Crystal	Symmetry	Case	Theory	Remark	Result	lab value
MoRu$_{4}$Al$_{3}$ intermetallic	I4/mmm	(100) surface plane, 6.4 Å thick layer	r2SCAN	-	average nearest-neighbour interatomic distance 2.561 Å; slab thickness between the outermost nuclei 4.393 Å; shortest interatomic distance 2.536 Å	-
Hf$_{6}$PtAl$_{2}$ intermetallic	P-62m	Zn replacing Al, 1/6 substitution	HSE06	-	ΔE$_{sub}$ 0.97 eV	-
ordered Pb$_{4}$SnSe$_{3}$Te$_{0.5}$S$_{1.5}$	Pm	-	PET-OMAD-S (machine-learned potential)	-	mean atomic volume 27.7 A^3/atom	-
Hg3STe2	Imm2	-	r2SCAN	-	mean atomic volume 32.1 A^3/atom	-
cesium lanthanum telluride CsLaTe$_{2}$	R-3m	(11-20) surface plane, 7.0 Å thick layer	PET-OMat-S+D3(BJ) (machine-learned potential)	-	specific surface energy 0.55 J/m^2	-
La$_{5}$PdCu$_{2}$ intermetallic	Fmmm	neutral Pd vacancy, simulation box of 32 atoms	PBEsol	-	DOS near E$_{F}$ (about ±0.4 eV) 1.286 states/eV per atom	-
Ta$_{4}$Ru intermetallic	I4/m	(100) surface plane, 7.2 Å thick layer	PBEsol	-	specific surface energy 3.04 J/m^2	-
yttrium platinum aluminum germanide Y$_{3}$PtAl$_{3}$Ge$_{2}$	P-62m	(10-10) surface plane, 12.0 Å thick layer	HSE06	doubtful: it includes the strain energy of another functional's geometry	specific surface energy 1.04 J/m^2	-
ordered Mg$_{0.5}$Zn$_{0.5}$Hf$_{2}$	P4/mmm	-	HSE06	-	calculated electronic band gap 0.00 eV	-
Sr2GeSe4	Ama2	P substituting for Se (3-fold site), 1 in 16	HSE06	-	calculated largest eigenvalue gap in the neighborhood of the Fermi level 1.286 eV; calculated highest occupied to lowest unoccupied eigenvalue gap 1.286 eV; net spin magnetisation per cell 1 μB; largest atomic spin magnetic moment 0.425 μB	undoped Sr2GeSe4 (Ama2): band gap 2.0 eV (optical)
ordered Sr$_{0.75}$Ca$_{0.25}$F$_{2}$	I4/mmm	Na replacing Ca, 1/4 substitution	PBEsol	-	calculated largest eigenvalue gap in the neighborhood of the Fermi level 6.845 eV; calculated highest occupied to lowest unoccupied eigenvalue gap 0.000 eV	-
ordered CoSeBr$_{0.5}$Cl$_{0.5}$	P-1	-	SCAN+rVV10	doubtful	average electron effective mass 0.72 m_0	-